First-principles data

With HISS, we obtain for Ti$_{2}$Tl intermetallic [I4/mmm, no. 139] (remark: without LO-TO splitting) a maximum zone-center phonon frequency (no LO-TO splitting) of 281 1/cm. Calculations on KTlSeS [Ima2, no. 46] with DFT (LDA) yield a reciprocal of the direction-averaged inverse hole effective mass of 0.928 m0. Calculations on Ba3HfSn2O9 [P-3m1] with LDA+U (remark: doubtful) yield a reciprocal of the direction-averaged inverse hole effective mass of 1.088 m0. With r²SCAN+D3(BJ)-ATM+SOC, we obtain for Heusler ScCu$_{2}$In (+2% (001) biaxial strain) a computed VBM–CBM gap of 0.00 eV. Calculations on In2GaN3 [Cmc21] with DFT-r2SCAN yield a cell parameter a of 3.410 Å, a unit cell dimension b of 17.92 Å, a c lattice constant of 5.523 Å, a density of 6.718 g/cc and a mean distance to the closest neighbouring atom of 2.052 Å. With HISS, we obtain for gallium niobium oxide (GaNbO$_{4}$) [I$\bar{4}$, no. 82] a computed minimum direct band gap of 7.362 eV. Calculations on ordered SnSe$_{0.75}$S$_{0.25}$ [Cm, no. 8] with r²SCAN+rVV10 yield a maximum phonon frequency at Γ (simulation cell) of 232.2 1/cm and a SnS–SnSe mixing energy (P21/m endmembers as reference) of 2.55 meV per atom. Calculations on Sc$_{3}$ZnGa$_{2}$ intermetallic [P4/mmm, no. 123] with DFT-HSE06 yield a formation energy of -0.58 eV atom⁻¹. Calculations on chalcopyrite AgGaSe$_{2}$ with DFT-r2SCAN yield a formation energy of -0.54 eV atom⁻¹. Experiment gives AgGaSe2 (I-42d) a formation enthalpy of -239.4 kJ/mol (298 K, EMF). With DFT-r2SCAN, we obtain for hexagonal CrSi$_{2}$ (-3% (0001) biaxial strain) (remark: without LO-TO splitting) a maximum zone-center phonon frequency (no LO-TO splitting) of 522 1/cm. In the lab, CrSi2 (P6222) shows a highest zone-centre phonon of 456 cm⁻¹ (the highest Raman-active mode, at 295 K, by Raman spectroscopy, on a single crystal). Calculations on lanthanum yttrium tungsten nitride (LaYW$_{2}$N$_{6}$) [Amm2, no. 38] with DFT-r2SCAN yield an average distance d$_{avg}$ from La to the 7 nearest atoms of 2.524 Å. Calculations on barium scandium telluride (BaSc$_{2}$Te$_{4}$) [Cccm, no. 66] with DFT-r2SCAN yield a volume of 39.7 A^3/atom.